Calculations on CuInBr4 (space group P3m1) with r2SCAN+D4 yield a computed band gap Eg of 0.00 eV.
Calculations on Sc2O3 (space group C2/m) (-1.2% uniaxial strain along [001]) with PBEsol yield an effective mass of electrons of 2.68 m0.
Calculations on ZrPdSn (space group F-43m) with optB88-vdW yield a cell volume per atom of 22.1 Å3/atom. In experiments on it, the volume is 21.05 Å³/atom (diffraction).
With PBE+D3(BJ), we obtain for NbWS2Se2 (space group P-6m2) a lattice parameter a of 3.272 Å, a cell parameter along the c axis of 12.39 Å, a crystal density of 7.206 g/cc, a mean nearest-neighbour distance of 2.500 Å, a min. W–1NN distance of 2.434 Å and a distance from W to its farthest first-shell neighbor of 2.434 Å.
Calculations on YBa2Cu3O7 (space group Pmmm) (+2% uniaxial strain along [100]) with PBEsol (remark: doubtful) yield a density of electronic states g(E) within roughly 0.4 eV on either side of the Fermi level of 0.337 states/eV per atom.
With PBE0, we obtain for HgZnSSe (space group P3m1) a computed band gap Eg of 1.36 eV.
Calculations on Al2PAs (space group P-4m2) (on the lattice of Ga2PAs) with MACE-MPA-0 (machine-learned potential) yield an elastic stiffness c44 of 54.64 GPa, a polycrystalline Poisson's ratio ν (Hill average) of 0.297, a speed of sound (longitudinal, polycrystalline) of 6.902 km/s, a vt (polycrystal) of 3.711 km/s and a Debye temperature (elastic) of 438.9 K.
With HSE06, we obtain for NaBa3Ru2O9 (space group P63/mmc) (remark: not the ground state) a net magnetization of 0.33 Bohr magnetons per atom.
With PBE, we obtain for Mg2CdZn3O6 (space group P3m1) a formation enthalpy of -1.75 eV atom⁻¹.
Calculations on GePb3 (space group P-4m2) (at 3 gigapascals) with PBE yield a cell volume per atom of 35.5 Å3/atom.
With GFN1-xTB (tight binding), we obtain for ordered In0.6Ga0.4P (space group R3m) an elastic stiffness c44 of 27.41 GPa.
Calculations on Ti2CSn (space group P63/mmc) (on the lattice of Hf2CSn) with PBE (remark: without LO-TO splitting) yield an ω_max(Γ) of 509 cm^-1.